DFT results

We ran r²SCAN on rhombohedral LaO2Rb (R-3m) and found that its energy of formation is -2.80 eV per atom.
When triclinic B2F8Mg (P1) is calculated with r²SCAN+rVV10, the net moment is 0.00 μB per atom.
We ran r²SCAN on tetragonal CuH2Li2 (I4/mmm) and found that its energy of formation is -0.21 eV per atom.
We ran Boltzmann equation in r²SCAN+rVV10 on rhombohedral CdGaSbSe (R3m) (temperature: 300, grain: 50) and found that its mean lattice thermal conductivity at 300 K by the Boltzmann equation in r2SCAN is 8.57 W/(m K) and its lattice thermal conductivity in r2SCAN with dispersion forces at 300 K in grains of 50 nm is 3.4 W/(m K).
We ran r²SCAN on BaPb2IF5 (P4/nmm) and found that its volume is 20.3 Å³ per atom.
We ran rev-vdW-DF2 on chalcopyrite CuInTe2 and found that its volume is 30.7 Å³ per atom. Experiment gives CuInTe2 (I-42d) a volume of 29.33 Å³/atom (diffraction).
When tetragonal F5KORb2Ti (I4) is calculated with r²SCAN, the computed band gap is 4.68 eV.
We ran HSE06+D3 on PdGeS3 (Pmma) and found that its computed band gap is 1.82 eV.
When orthorhombic AuRbS (Cmcm) (gap: HSE06, wavelength: 589, thickness: 500) is calculated with r²SCAN with independent particles and HSE06's gap, at long wavelengths, the long-wave refractive index by independent particles is 2.15 and the long-wave birefringence by independent particles is 0.378.
When hexagonal AlLuO3 (P63/mmc) is calculated with r²SCAN, the density is 7.35 g/cm³, the energy above competing phases is 83 meV/atom and the cohesive energy is 6.82 eV/atom. As measured, AlLuO3 (perovskite, Pnma) has a density of 8.34 g/cm³ (single crystal).
When monoclinic HK2NbO4 (Cc) is calculated with r²SCAN, the net moment is 0.00 μB per atom.
When cubic HfOS (P213) is calculated with r²SCAN+rVV10, the density is 8.29 g/cm³, the energy above competing phases is -19 meV/atom and the cohesive energy is 7.06 eV/atom.